Computed values

manganese nitride (Mn2N) (No. 194) | vdW-DF | minimum optical phonon frequency ω_min at the Γ point (imaginary modes negative): 147.0 cm^-1
sodium silver gallium telluride (NaAgGa2Te4) (No. 82) | HSE06 hybrid DFT | calculated Eg: 1.6 eV
W-Ru-Ag compound WRuAg2 (No. 63) | r2SCAN meta-GGA (remark: without LO-TO splitting) | ω_max(Γ): 252 cm^-1
GeSbTe3 (No. 148) | r2SCAN+D3(BJ) | formation energy per atom: -0.1 eV atom⁻¹
indium telluride (InTe) (No. 58) | GGA-PBEsol | Hill-averaged shear modulus GH: 24.47 GPa | E_VRH: 62.93 GPa | Poisson's ratio (Voigt–Reuss–Hill average): 0.286 | longitudinal sound velocity vl (polycrystalline): 3.435 km s⁻¹ | aggregate shear-wave velocity VS: 1.880 km s⁻¹ | ΘD (elastic): 203.0 K [measured: InTe (I4/mcm): Debye temperature 169 K (single crystal, calorimetric, T^3 term of the specific heat)]
La-Ga-Al compound LaGa2Al4 (No. 65) | HSE06 hybrid DFT (remark: without LO-TO splitting) | ω_max(Γ): 295 cm^-1
Sr4Ga6O12Te (I-43m) | MACE-MPA-0 (machine-learned potential) | longitudinal sound velocity vl (polycrystalline): 4.787 km s⁻¹ | aggregate shear-wave velocity VS: 2.211 km s⁻¹ | ΘD (elastic): 272.9 K
ordered InSb0.25As0.75 (No. 221) | PET-OMAD-S (machine-learned potential) | formation energy per atom: 0.0 eV atom⁻¹
titanium niobium tantalum nitride (TiNb2Ta2N5) (No. 156) | GGA-PBEsol | calculated Eg: 0.0 eV
Zr-Pd-Au compound ZrPd3Au2 (No. 65), (001) plane strained biaxially by +2% | GGA-PBEsol | volume per atom: 16 A^3/atom
PtN2O2 (R-3m), at 1 GPa | r2SCAN+D3(BJ) | minimum optical phonon frequency ω_min at the Γ point (imaginary modes negative): 67.33 cm^-1
rhombohedral KNbO3 (No. 160) | DFT-LDA | calculated Eg: 2.3 eV
Sr3OS2 (No. 164) | DD-RSH-CAM | calculated Eg: 4.2 eV
LiGaSSe (No. 24), (010) plane strained biaxially by -1% | HSE06 hybrid DFT | strain perpendicular to the (010) plane: 0.968 %
zinc hafnium oxide (Zn2HfO4) (No. 74) | SevenNet-l3i5+D3(BJ) (machine-learned potential) (remark: without LO-TO splitting) | ω_max(Γ): 656 cm^-1
Cd4Br3Cl5 (Pm) | PET-OMAD-S+D3(BJ) (machine-learned potential) | K0: 25 GPa
Ti3Mn (Immm), at 6 GPa | GGA-PBEsol | minimum optical phonon frequency ω_min at the Γ point (imaginary modes negative): 107.9 cm^-1
Mg-La-Y-Al compound MgLaYAl (No. 216) | r2SCAN-L | formation energy per atom: -0.3 eV atom⁻¹
Hf2TiCoV4Ge4 (No. 38) | SG4 | density of states within about 0.4 eV of the Fermi energy: 0.748 states/eV per atom
magnesium platinum oxide (MgPt3O6) (No. 65) | HSE06 hybrid DFT | calculated smallest direct gap: 1.311 eV
magnesium aluminum tin arsenide (MgAl2SnAs4) (No. 121) | GGA-PBEsol | elastic stiffness constant C33: 87.07 GPa | elastic stiffness constant C44: 37.88 GPa | highest Γ-point phonon frequency of the simulation cell: 346.0 cm^-1 | Poisson's ratio (Voigt–Reuss–Hill average): 0.296 | longitudinal sound velocity vl (polycrystalline): 4.908 km s⁻¹ | aggregate shear-wave velocity VS: 2.641 km s⁻¹
W-Ti compound WTi (No. 227) | MS-B86bl | density of states within about 0.2 eV of the Fermi energy: 1.487 states/eV per atom
delafossite AgInO2 (R-3m) | r2SCAN+D4 | volume per atom: 15 A^3/atom [measured: volume 14.63 Å³/atom (diffraction)]
ruthenium rhodium phosphide (RuRhP) (No. 216) | SOGGA | elastic stiffness constant C44: 45.71 GPa | Poisson's ratio (Voigt–Reuss–Hill average): 0.362 | longitudinal sound velocity vl (polycrystalline): 6.329 km s⁻¹ | aggregate shear-wave velocity VS: 2.944 km s⁻¹ | ΘD (elastic): 413.2 K